Computed values

crystal, symmetry, system, theory, remark, volume [Å³ per atom], lab value
zinc-blende GaN, #216, uniaxial [001] strain of +0.75%, PBE, -, 12, unstrained GaN (P63mc): volume 11.52 Å³/atom (diffraction)
MoWCd2O8, #3, -, PBE+rVV10L, -, 13, -
ZrSiO4, P-421m, -, PBEsol, -, 10, ZrSiO4 (I41/amd): volume 10.97 Å³/atom (diffraction)
NaKO, #216, under 15 GPa, PBEsol, -, 14, -
GeSi3O8, #5, "biaxial ε∥ = -0.8%, (001) plane", MACE-MPA-0 (machine-learned potential), -, 15, -
Al2PAs, P3m1, +1% biaxial strain in the (0001) plane, LDA, -, 21, -
CuFeMn6, #200, -, PBE, doubtful, 11, -
PbGe7, Pmm2, -, GFN1-xTB (tight binding), -, 26, -
Cu2TlSe2, I4/mmm, +3% uniaxial strain along [100], PET-OMat-S (machine-learned potential), -, 22, -
Nb2S3Se, #187, "ordering with P-6m2 symmetry, 15% of pairs unlike", GFN1-xTB (tight binding), -, 16, -
Zr3CN, #148, uniaxial [0001] strain of +1.6%, PET-MAD-S 1.6 (machine-learned potential), -, 15, -
Al4PAs2Sb, #25, uniaxial [001] strain of -0.5%, GFN1-xTB (tight binding), -, 22, -
NbTa, #65, -, SevenNet-l3i5 (machine-learned potential), -, 18, -
CuCoFe2, #47, -, PET-OMat-S (machine-learned potential), -, 11, -
Ni3PdGeSi3, #6, -, SevenNet-l3i5 (machine-learned potential), -, 13, -
Al2AsSb, #160, "biaxial ε∥ = +0.75%, (0001) plane", PBE+D3(BJ), -, 26, -
SnCuAg2, #156, under 2.5 GPa, SevenNet-0 (machine-learned potential), -, 18, -
NiRhRu2, #10, under 5 GPa, r²SCAN, -, 13, -
rock-salt HfN, Fm-3m, -, LDA, -, 11, volume 11.53 Å³/atom (diffraction)
TiTaSiGe, Pmm2, -, r²SCAN, -, 16, -
Ru2MoTiN2, #99, -, PBEsol, -, 12, -
LiBaBi, P-62m, -, SevenNet-0 (machine-learned potential), -, 35, -
Sn2Cu2Th, #129, "biaxial ε∥ = +2%, (001) plane", PBEsol, -, 20, -
chalcopyrite GaAgSe2, #122, -, PBEsol, -, 24, volume 24.42 Å³/atom (diffraction)
cubic SrTiO3, Pm-3m, -, PBE, -, 12, volume 11.91 Å³/atom (diffraction)
MoTi2NbS8, #187, -, LDA, -, 18, -
BiSbTe3, #160, "ordering with R3m symmetry, 33% of pairs unlike", PBE+D3(BJ), -, 33, -
zb-MnAs, -, -, PBEsol, -, 21, MnAs (Pnma): volume 16.73 Å³/atom (diffraction)
PbZr2O3, #187, -, PBEsol, -, 14, -
Zn5Mg3O8, #6, -, SevenNet-0 (machine-learned potential), -, 12, -
VHfO4, #166, -, PBEsol, -, 10, -
In2AlSb3, P-3m1, -, PBEsol, -, 26, -